rev-vdW-DF2 run on WB2Se3S (Cm) finished: volume = 18 Å³ per atom
r2SCAN run on trigonal PbBr₂ (lead bromide) (P3̄, trigonal) finished: volume = 37 Å³ per atom [expt.: PbBr2 (Pnma): volume 30.34 Å³/atom (diffraction)]
r²SCAN+rVV10 run on orthorhombic LuSeCl (Pmmn, orthorhombic) finished: volume = 27 Å³ per atom
r²SCAN+rVV10 run on tetragonal RbEuS₄ (P4/nbm, tetragonal) finished: volume = 25 Å³ per atom